According to r²SCAN+SOC, CsGeF3 (R3c) (remark: doubtful) has an electron band mass of 0.82 m_e. According to PET-MAD-S 1.6 (machine-learned potential), chalcopyrite copper gallium sulfide ((001) biaxial strain, ε = +1.5%) has a lowest Γ-point phonon frequency excluding acoustic modes (imaginary reported as negative) of 73.64 1/cm. According to PBEsol, Cs$_2$Sr$_2$PBi (#99) (remark: doubtful) has an ε$_∞$ (isotropic average) of 6.713 and an isotropically averaged refractive index n(λ → ∞) of 2.591. At the r²SCAN level, ZnPbSn$_2$Te$_4$ (#10) shows a ΔH$_f$ of -0.27 eV per atom. According to HLE16, Fr$_2$MgZnI$_6$ (#164) has an ε$_∞$ (isotropic average) of 3.001, an isotropically averaged refractive index n(λ → ∞) of 1.732 and an extraordinary minus ordinary refractive index of 0.051. At the optB86b-vdW level, Mn3Pb (P63/mmc) (remark: doubtful: it includes the strain energy of another functional's geometry) shows a ΔH$_f$ of 0.42 eV per atom. According to PBEsol, Zr$_2$Co$_2$Ag (#71) (+1.5% equibiaxial strain in (001), other strain components zero) has a lowest Γ-point phonon frequency excluding acoustic modes (imaginary reported as negative) of 107.0 1/cm. According to r²SCAN, AlHf$_2$Ti (#123) (keeping the HgHf$_2$Ti lattice) has a mean nearest-neighbour (NN) spacing of 3.042 Å and a mean bond length between the Al site and its 12 nearest neighbours of 3.047 Å. According to r²SCAN-L, Zr$_3$W$_2$ (#139) has a cell volume per atom of 19.9 Å³ per atom. According to PET-OMAD-S (machine-learned potential), K$_2$MgCdBi$_2$ (#115) has a G$_{VRH}$ of 12.02 GPa, an aggregate Young's modulus Y (VRH) of 30.09 GPa, a c$_{11}$ of 45.62 GPa, a c$_{12}$ of 9.62 GPa, a c$_{13}$ of 11.11 GPa and a c$_{33}$ of 29.85 GPa. At the HSE06 level, TaNb$_3$CN$_3$ (#99) shows an average DOS within approximately ±0.2 eV of the Fermi level of 0.324 states/eV per atom. According to rVV10, Pb$_2$Br$_2$ICl (#6) has a highest phonon frequency at q = 0 for the cell used in the calculation of 154.4 1/cm. At the r²SCAN+rVV10 level, zirconium disilicide (#63) (-3% equibiaxial strain in (001), other strain components zero) shows an average DOS within approximately ±0.2 eV of the Fermi level of 0.172 states/eV per atom, an energy difference ΔE with respect to the unstrained lattice of 30.22 meV per atom and an average in-plane normal stress (+ tensile, − compressive) of -10.38 GPa. According to PBEsol+D3(BJ), AuAlS2 (P42/m) has a directional harmonic mean hole mass ⟨1/m$_h$*⟩⁻¹ of 0.597 m_e. According to r²SCAN, Nb$_5$MoSn$_2$ (#115) (remark: doubtful) has a phonon-limited basal-plane resistivity at 300 K of 160.7 μΩ·cm, a phonon-limited electrical resistivity ρ$_c$ at 300 K of 247.4 μΩ·cm, a total EPC strength λ of 1.458 and an electron mean free path (EMFP) at 300 K of 0.931 nm. At the r²SCAN+D3(BJ) level, TiSTe (P-6m2) shows a cell volume per atom of 22.9 Å³ per atom. At the rev-vdW-DF2 level, zirconium disulfide (#166) ((0001) biaxial strain, ε = +1.5%) shows an energy difference ΔE with respect to the unstrained lattice of 4.502 meV per atom and an average in-plane normal stress (+ tensile, − compressive) of 2.145 GPa. According to r²SCAN, Ta$_3$C$_2$ (#127) has an average DOS within approximately ±0.4 eV of the Fermi level of 0.391 states/eV per atom and a highest phonon frequency at q = 0 for the cell used in the calculation of 562.0 1/cm. According to PBEsol, ScRhGa (#187) has a cell volume per atom of 16.3 Å³ per atom. According to PBEsol, zincblende SiGe (strained +3.6% in shear between [001] and [110]) (remark: without LO-TO splitting) has a highest optical phonon frequency at Γ of 412 1/cm. Experimentally, Si0.5Ge0.5 (diamond-type random alloy, Fd-3m) has a highest zone-centre phonon of 490 cm⁻¹ (film, 300 K, Raman scattering). At the SevenNet-l3i5 (machine-learned potential) level, HfV$_3$N$_2$ (#38) (remark: without LO-TO splitting) shows a highest optical phonon frequency at Γ of 536 1/cm. According to LDA, MoAl (#8) has an average DOS within approximately ±0.2 eV of the Fermi level of 0.702 states/eV per atom. At the B3LYP level, W$_3$MoS$_5$Se$_3$ (#156) (+0.8% [11-20] uniaxial strain) shows a calculated E$_g$ of 1.41 eV. According to PBEsol, RaNaSF (#129) has an electron band mass of 0.29 m_e. At the HISS level, W2ZnO4 (Fd-3m) shows a cell volume per atom of 10.8 Å³ per atom. According to PBEsol, YPdP (#216) has a cell volume per atom of 19.6 Å³ per atom. According to MACE-MPA-0 (machine-learned potential), GdSiO (#12) (-2% [11-20] uniaxial strain) has a cell volume per atom of 17.6 Å³ per atom. At the PBEsol level, Ga$_3$AlSb$_4$ (#215) (under 4 GPa) (remark: without LO-TO splitting) shows a highest optical phonon frequency at Γ of 340 1/cm. According to HSE06, Ta$_2$AlC MAX phase (#194) ((11-20) biaxial strain, ε = -2%) has a lowest Γ-point phonon frequency excluding acoustic modes (imaginary reported as negative) of 70.45 1/cm. At the PET-OMat-S (machine-learned potential) level, TiMo3 (Cmcm) shows a cell volume per atom of 15.7 Å³ per atom. According to HSE06+BSE, Na$_2$SiSeO$_6$ (#146) has an E$_B$ of the lowest-lying direct exciton of 1.800 eV, an E$_X$ (lowest bright state) of 4.020 eV and a refractive index at 589 nm including excitonic effects of 1.829. At the r²SCAN+D3(BJ) level, ZrTi2Se6 (R-3) (+1.5% biaxial strain in the (0001) plane) shows a cell volume per atom of 23.6 Å³ per atom.